compound  symmetry  functional  result  observed
ZnCN2  R-3m  PBE  V/N 11.0 Å³ per atom  ZnCN2 (I-42d): volume 13.16 Å³/atom (293 K, diffraction)
RbAg5Se3  P4/nbm  r2SCAN+rVV10  net spin moment 0.00 μ_B/atom  -
Ag5Fe3Al2S10  Pm  r²SCAN  V/N 21.0 Å³ per atom  -
Mn3Rh4As  Im-3m  r2SCAN+rVV10  net spin moment 1.75 μ_B/atom  -